Calculated properties

GGA-PBEsol predicts that ditantalum silicide (Ta2Si) [I4/mcm, No. 140] has a cell length a of 6.141 Å, a lattice constant c of 5.038 Å, a volumetric mass density of 13.63 g/cm^3 and a mean nearest-neighbor separation of 2.587 Å. As measured, it has a = 6.157, c = 5.039 Å (Al2Cu type, tetragonal) and a density of 13.54 g/cm³ (X-ray).
GGA-PBEsol predicts that zinc-blende ZnS has a cell length a of 5.351 Å, a volumetric mass density of 4.225 g/cm^3 and a mean nearest-neighbor separation of 2.317 Å. When ZnS (F-43m) is measured, a = 5.423 Å (sphalerite, containing 0.16 wt% Fe) and the density is 4.102 g/cm³ (sphalerite, 293 K).
GGA-PBEsol gives β′-AgMg a cell length a of 3.284 Å, a volumetric mass density of 6.196 g/cm^3 and a mean nearest-neighbor separation of 2.844 Å. In experiments on it, a = 3.31 Å (CsCl type, 298 K) and the density is 6.033 g/cm³ (beta', single crystal, 300 K).
GGA-PBEsol predicts that FeB-type titanium monosilicide [Pnma, No. 62] has a cell length a of 6.457 Å, a b-axis lattice constant of 3.622 Å, a lattice constant c of 4.965 Å, a volumetric mass density of 4.344 g/cm^3 and a mean nearest-neighbor separation of 2.468 Å. In experiments on it, a = 6.55, b = 3.64, c = 4.99 Å (published cell of synthetic TiSi, on the paper's own axes) and the density is 4.34 g/cm³ (orthorhombic, printed as specific gravity).
GGA-PBEsol predicts that lanthanum hexaboride (LaB6) [Pm-3m, No. 221] (at 5 GPa) has a cell length a of 4.094 Å, a volumetric mass density of 4.932 g/cm^3, a mean nearest-neighbor separation of 1.828 Å, a shortest bond length from B to its first coordination sphere of 1.632 Å, a longest B bond length in the first coordination shell of 1.741 Å and a relative volume change of -2.609 %. As measured, LaB6 (CaB6 type, Pm-3m) at ambient pressure has a = 4.157 Å. As measured, LaB6 (Pm-3m) at ambient pressure has a density of 4.61 g/cm³ (288 K).
r²SCAN predicts that anatase titanium dioxide has a cell length a of 3.786 Å, a lattice constant c of 9.590 Å, a volumetric mass density of 3.858 g/cm^3 and a mean nearest-neighbor separation of 1.937 Å. Experiment gives it a = 3.782, c = 9.502 Å (anatase, single crystal, diffraction) and a density of 3.89 g/cm³ (anatase).
r²SCAN gives hexagonal lanthanum oxysulfide [P-3m1, No. 164] (+1.6% biaxial strain in the (0001) plane) a cell length a of 4.119 Å, a lattice constant c of 6.860 Å, a volumetric mass density of 5.631 g/cm^3, a mean nearest-neighbor separation of 2.516 Å, a shortest bond length from La to its first coordination sphere of 2.380 Å and a longest La bond length in the first coordination shell of 2.459 Å. In experiments on unstrained La2O2S (P-3m1), the density is 5.87 g/cm³ (293 K). In experiments on unstrained La2O2S (hexagonal, P-3m1), a = 4.051, c = 6.943 Å.
r²SCAN predicts that beta′-AgCd has a cell length a of 3.344 Å, a volumetric mass density of 9.782 g/cm^3, a mean nearest-neighbor separation of 2.896 Å, a shortest bond length from Ag to its first coordination sphere of 2.896 Å and a longest Ag bond length in the first coordination shell of 2.896 Å. Experimentally, AgCd (Pm-3m) has a = 3.33 Å (β', B2, phase below 210 °C).
GGA-PBEsol gives AlB2-type vanadium diboride [P6/mmm, No. 191] (+1.5% uniaxial strain along [11-20]) a cell length a of 2.988 Å, a lattice constant c of 2.978 Å, a volumetric mass density of 5.192 g/cm^3, a mean nearest-neighbor separation of 1.906 Å, a shortest bond length from V to its first coordination sphere of 2.271 Å and a longest V bond length in the first coordination shell of 2.291 Å. As measured, unstrained VB2 (P6/mmm) has a density of 5.05 g/cm³. As measured, unstrained VB2 (hexagonal, P6/mmm) has a = 3, c = 3.1 Å.
GGA-PBEsol predicts that ordered Hg0.5Zn0.5Te [P3m1, No. 156] has a cell length a of 4.435 Å, a lattice constant c of 7.326 Å, a volumetric mass density of 6.936 g/cm^3 and a mean nearest-neighbor separation of 2.685 Å.
GGA-PBEsol gives magnesium antimonide (Mg3Sb2) [P-3m1, No. 164] (at 2 GPa) a cell length a of 4.498 Å, a lattice constant c of 7.075 Å, a volumetric mass density of 4.239 g/cm^3, a mean nearest-neighbor separation of 2.843 Å, a shortest bond length from Mg to its first coordination sphere of 2.796 Å and a longest Mg bond length in the first coordination shell of 3.199 Å. In the lab, Mg3Sb2 (trigonal, CaAl2Si2-type, P-3m1) at ambient pressure shows a = 4.562, c = 7.229 Å (299.45 K, synchrotron powder XRD). In the lab, Mg3Sb2 (α, P-3m1) at ambient pressure shows a density of 4.088 g/cm³.
GGA-PBEsol predicts that rock-salt scandium monoselenide has a cell length a of 5.393 Å, a volumetric mass density of 5.249 g/cm^3, a mean nearest-neighbor separation of 2.696 Å and an avg. distance from Se to its 6 NNs of 2.696 Å. In the lab, it shows a = 5.398 Å (NaCl type, 298 K).
r²SCAN predicts that Si5Sn [I-4m2, No. 119] (+3% biaxial strain in the (001) plane) has a cell length a of 4.090 Å, a lattice constant c of 16.55 Å, a volumetric mass density of 3.109 g/cm^3, a mean nearest-neighbor separation of 2.441 Å, a shortest bond length from Si to its first coordination sphere of 2.413 Å and a longest Si bond length in the first coordination shell of 2.573 Å.
GGA-PBEsol gives AlN2Y [P3m1, No. 156] (-1% biaxial strain in the (0001) plane) a cell length a of 3.425 Å, a lattice constant c of 5.497 Å, a volumetric mass density of 4.279 g/cm^3, a mean nearest-neighbor separation of 1.974 Å, a shortest bond length from Y to its first coordination sphere of 2.136 Å and a longest Y bond length in the first coordination shell of 2.327 Å.
GGA-PBEsol gives Ba2ZnWO6 [Fm-3m] a cell length a of 8.089 Å, a volumetric mass density of 7.778 g/cm^3, a mean nearest-neighbor separation of 2.135 Å, a shortest bond length from W to its first coordination sphere of 1.930 Å and a longest W bond length in the first coordination shell of 1.930 Å. In experiments on it, a = 8.118 Å (diffraction).
GGA-PBEsol predicts that Na3As-type lithium phosphide (remark: doubtful) has a cell length a of 4.198 Å, a lattice constant c of 7.501 Å, a mean nearest-neighbor separation of 2.456 Å and a shortest bond length from Li to its first coordination sphere of 2.424 Å. Experimentally, Li3P (P63/mmc) has a = 4.273, c = 7.594 Å (Na3As type).
GGA-PBEsol gives LiGaGe [P63mc] a cell length a of 4.171 Å, a lattice constant c of 6.736 Å, a volumetric mass density of 4.886 g/cm^3 and a mean nearest-neighbor separation of 2.591 Å. In the lab, it shows a = 4.17, c = 6.78 Å (hexagonal, X-ray diffraction) and a density of 4.84 g/cm³ (hexagonal, from lattice constants).
GGA-PBEsol predicts that CsCl-type AlIr (at 6 GPa) has a cell length a of 2.966 Å, a volumetric mass density of 13.94 g/cm^3, a mean nearest-neighbor separation of 2.569 Å, a shortest bond length from Al to its first coordination sphere of 2.569 Å, a longest Al bond length in the first coordination shell of 2.569 Å and a relative volume change of -2.285 %. As measured, AlIr (Pm-3m) at ambient pressure has a = 2.988 Å (polycrystal, X-ray diffraction). As measured, AlIr (Pm-3m) at ambient pressure has a density of 13.709 g/cm³ (X-ray).
GGA-PBEsol gives dolomite C2CaMgO6 [R-3, No. 148] (at 12 GPa) a cell length a of 4.731 Å, a lattice constant c of 14.82 Å, a volumetric mass density of 3.197 g/cm^3, a mean nearest-neighbor separation of 1.455 Å, a shortest bond length from Ca to its first coordination sphere of 2.280 Å and a longest Ca bond length in the first coordination shell of 2.280 Å. In the lab, C2CaMgO6 (dolomite, R-3) at ambient pressure shows a = 4.84, c = 15.95 Å and a density of 2.9 g/cm³.
GGA-PBEsol gives fcc palladium (at 4 GPa) a cell length a of 3.851 Å, a volumetric mass density of 12.38 g/cm^3, a mean nearest-neighbor separation of 2.723 Å, a shortest bond length from Pd to its first coordination sphere of 2.723 Å, a longest Pd bond length in the first coordination shell of 2.723 Å and a relative volume change of -1.844 %. In the lab, Pd (Fm-3m) at ambient pressure shows a = 3.88 Å. In the lab, Pd (cubic, Fm-3m) at ambient pressure shows a density of 12 g/cm³ (293 K).
GGA-PBEsol gives Mg2Sb2Sr [P-3m1, No. 164] a cell length a of 4.702 Å, a lattice constant c of 7.758 Å, a volumetric mass density of 4.246 g/cm^3 and a mean nearest-neighbor separation of 2.962 Å. As measured, it has a = 4.701, c = 7.822 Å (polycrystal, powder X-ray diffraction) and a density of 4.2 g/cm³ (Al2CaSi2 type, X-ray density).
GGA-PBEsol predicts that rock-salt lithium fluoride (at 6 GPa) has a cell length a of 3.920 Å, a volumetric mass density of 2.860 g/cm^3, a mean nearest-neighbor separation of 1.960 Å, a shortest bond length from F to its first coordination sphere of 1.960 Å, a longest F bond length in the first coordination shell of 1.960 Å and a relative volume change of -6.835 %. Measurements on LiF (Fm-3m) at ambient pressure find a = 4.02 Å. Measurements on LiF (cubic, Fm-3m) at ambient pressure find a density of 2.635 g/cm³ (293 K).
GGA-PBEsol predicts that half-Heusler NiSbSc [F-43m, No. 216] (+1% biaxial strain in the (111) plane) has a cell length a of 6.063 Å, a volumetric mass density of 6.718 g/cm^3, a mean nearest-neighbor separation of 2.602 Å, a shortest bond length from Sc to its first coordination sphere of 2.600 Å, a longest Sc bond length in the first coordination shell of 2.634 Å and a relative change in the (111) interplanar spacing of -0.639 %. When unstrained NiSbSc (MgAgAs type (half-Heusler), F-43m) is measured, a = 6.065 Å.
GGA-PBEsol gives AlTa [P4/mmm, No. 123] a cell length a of 2.805 Å, a lattice constant c of 4.160 Å, a volumetric mass density of 10.55 g/cm^3 and a mean nearest-neighbor separation of 2.805 Å.
r²SCAN gives β-cristobalite silica [I-42d, No. 122] (at 4 GPa) a cell length a of 4.628 Å, a lattice constant c of 7.285 Å, a volumetric mass density of 2.558 g/cm^3, a mean nearest-neighbor separation of 1.611 Å, a shortest bond length from O to its first coordination sphere of 1.611 Å and a longest O bond length in the first coordination shell of 1.611 Å. When SiO2 (amorphous, quartz glass) at ambient pressure is measured, the density is 2210 kg/m³ (293 K). When SiO2 (β-cristobalite, I-42d) at ambient pressure is measured, a = 5.07, c = 7.17 Å.
GGA-PBEsol predicts that zinc-blende ZnO (at 6 GPa) has a cell length a of 4.494 Å, a volumetric mass density of 5.954 g/cm^3, a mean nearest-neighbor separation of 1.946 Å, a shortest bond length from O to its first coordination sphere of 1.946 Å, a longest O bond length in the first coordination shell of 1.946 Å and a relative volume change of -3.677 %. Measurements on ZnO (P63mc) at ambient pressure find a density of 5.606 g/cm³ (bulk). Measurements on ZnO (zinc-blende, F-43m) at ambient pressure find a = 4.47 Å.
GGA-PBEsol gives GaBP2 [P-4m2] a cell length a of 3.470 Å, a lattice constant c of 5.131 Å, a volumetric mass density of 3.829 g/cm^3, a mean nearest-neighbor separation of 2.102 Å, a shortest bond length from P to its first coordination sphere of 2.040 Å and a longest P bond length in the first coordination shell of 2.290 Å.
GGA-PBEsol predicts that B2PSb [R3m, No. 160] (+1.5% uniaxial strain along [0001]) has a cell length a of 3.446 Å, a lattice constant c of 17.25 Å, a volumetric mass density of 4.896 g/cm^3, a mean nearest-neighbor separation of 2.036 Å, a shortest bond length from B to its first coordination sphere of 1.942 Å and a longest B bond length in the first coordination shell of 2.308 Å.
GGA-PBEsol predicts that B2 TiRu [Pm-3m] (at 1.5 GPa) has a cell length a of 3.040 Å, a volumetric mass density of 8.805 g/cm^3, a mean nearest-neighbor separation of 2.633 Å, a shortest bond length from Ti to its first coordination sphere of 2.633 Å, a longest Ti bond length in the first coordination shell of 2.633 Å and a relative volume change of -0.631 %. In the lab, TiRu (CsCl type, Pm-3m) at ambient pressure shows a = 3.06 Å.
GGA-PBEsol predicts that copper (Cu) [Fm-3m, No. 225] has a cell length a of 3.569 Å, a volumetric mass density of 9.283 g/cm^3, a mean nearest-neighbor separation of 2.524 Å and an avg. distance from Cu to its 12 NNs of 2.524 Å. In the lab, it shows a = 3.615 Å (polycrystal, electropolished, commercial-purity copper M1, X-ray diffraction) and a density of 8.96 g/cm³ (fc cubic, 293 K).
GGA-PBEsol predicts that cubic perovskite potassium zinc fluoride has a cell length a of 4.047 Å, a volumetric mass density of 4.044 g/cm^3 and a mean nearest-neighbor separation of 2.191 Å. When it is measured, a = 4.05 Å and the density is 4.02 g/cm³ (perovskite).
GGA-PBEsol predicts that epsilon-ZrH2 [I4/mmm] has a cell length a of 3.516 Å, a lattice constant c of 4.332 Å, a volumetric mass density of 5.781 g/cm^3, a mean nearest-neighbor separation of 2.065 Å, a shortest bond length from H to its first coordination sphere of 2.065 Å and a longest H bond length in the first coordination shell of 2.166 Å. Experimentally, ZrH2 (I4/mmm) has a = 3.506, c = 4.455 Å (diffraction) and a density of 5.6 g/cm³ (298 K).